First-principles data

compound; space group; system; method; remark; result; experimental value
Cd3SSeTe(11-20) surface; P3m1; 4.3 Å thick film; hybrid DFT (HSE06); -; computed VBM–CBM gap 2.89 eV; -
CsVBr3; P63/mmc; (11-20) surface, 14.9 Å film; DFT (PBEsol); not the ground state; E_surf 0.14 J m⁻²; -
ordered Hf0.75Zr0.25O2; I-42m; neutral vacancy on the O sublattice (next to 2 Hf), 24-atom supercell; DFT (PBEsol); -; maximum atomic displacement in the host lattice 0.109 Å; -
CrFeRh2; Pmmm; -; DFT (PBEsol); doubtful; formation energy from the elements -0.06 eV per atom; -
Sc2Se2Te; R-3m; 2D sheet, 3-layer slab; hybrid DFT (HSE06); -; computed VBM–CBM gap 1.82 eV; -
Hf2Si (dihafnium silicide); I4/mcm; (101)-oriented surface, 4.0 Å thick film; DFT (LDA); -; E_surf 2.43 J m⁻²; -
rhombohedral bismuth selenide; -; substitutional Cl on the Se site (6-fold site), Cl doping level: 16.7%; PBE+D3(BJ); -; "a-axis lattice constant 4.225 Å; cell parameter along the c axis 27.87 Å; doped-site bond distance d_avg, averaged over the 6 nearest neighbours 3.161 Å; change in average atomic volume 1.865 %"; -
Mg2LaTaO6 (magnesium lanthanum tantalum oxide); R-3; -; DFT (PBEsol); doubtful; effective mass of electrons 1.11 mₑ; -
HgGeSe2; Pmn21; (100) surface, 7.8 Å film; hybrid DFT (HSE06); -; computed smallest valence-to-conduction band gap at the same k-point 1.011 eV; -
ordered InTe0.25Se0.5S0.25; Pm; -; r2SCAN+D4; -; computed VBM–CBM gap 0.86 eV; -
MoS2; -; neutral Mo-on-S antisite in a sheet, 36-atom cell; AM05; doubtful; valence band maximum below the vacuum level 4.56 eV; -
pyrite-type RuS2; Pa-3; -; DFT (r2SCAN); -; "a-axis lattice constant 5.632 Å; theoretical density 6.142 g/cm³; mean distance to the closest neighbouring atom 2.245 Å; shortest interatomic contact 2.187 Å"; a = 5.612 Å (pyrite type, X-ray diffraction), density 6.248 g/cm³ (laurite, X-ray density)
Ag-W compound AgW3; Fm-3m; -; EAM (force field); -; volume 16.6 Å3/atom; -
zinc-blende aluminum nitride(110) surface; -; 18.6 Å thick film; DFT (PBEsol); -; "mean distance to the closest neighbouring atom 1.871 Å; separation of the film's two opposite outermost atomic planes 17.00 Å; shortest interatomic contact 1.787 Å"; -
hcp zinc(0001) surface; P63/mmc; 4.9 Å thick film; MS2; -; E_surf 0.59 J m⁻²; surface energy 0.4 J/m² (single crystal, (0001) face, 298 K, approximate value, cleavage)
1T-hafnium diselenide; -; 2D sheet, 5-layer slab; DFT (LDA); doubtful: the gap is so narrow that the bands may be crossed or inverted; computed smallest valence-to-conduction band gap at the same k-point 1.213 eV; bulk HfSe2 (1T, P-3m1): smallest direct gap 2.02 eV (reflectivity)
vacancy-ordered double perovskite cesium tellurium iodide(111) surface; -; 13.4 Å thick film; PBE0@PBE; -; computed VBM–CBM gap 2.78 eV; bulk Cs2TeI6 (Fm-3m): optical gap 1.52 eV (optical)
AgCu; R-3m; (11-20) surface, 5.5 Å film; WC; -; vacuum work function 4.16 eV; -
PbSnSSe(11-20) surface; R3m; 8.5 Å thick film; DFT (PBE); -; valence band maximum below the vacuum level 4.52 eV; -
Sc3InN4; P4/mmm; (110) surface, 6.8 Å film; DFT (PBEsol); -; "mean distance to the closest neighbouring atom 2.195 Å; separation of the film's two opposite outermost atomic planes 4.616 Å; shortest interatomic contact 2.151 Å"; -
ordered W0.75Mo0.25STe; Pm; substitutional P on the S site (site 2 of 4), site fraction 1/8; PET-OMat-S (machine-learned potential); doubtful: it includes the strain energy of another functional's geometry; substitution energy 1.34 eV; -
ordered Ba0.5Sr0.5TiO3; I4mm; substitutional As on the O site (5-fold site), As doping level: 16.7%; LDA+U; doubtful; computed widest DOS gap near the Fermi level EF 0.970 eV; Ba0.5Sr0.5TiO3 (alloy, Pm-3m): optical gap 3.05 eV (film, spin-coated at 5500 rpm on Si(100), annealed 850 C, reflectance Tauc plot)
spinel Fe2GaO4; -; -; DFT (PBEsol); -; "theoretical density 5.593 g/cm³; mean distance to the closest neighbouring atom 1.919 Å; a-axis lattice constant 8.354 Å; average distance between Ga and its 4 nearest neighbours 1.864 Å"; a = 8.368 Å (spinel)
ordered Cd0.5Zn0.5O(11-20) surface; R3m; 5.1 Å thick film; hybrid DFT (HSE06); -; computed smallest valence-to-conduction band gap at the same k-point 2.361 eV; -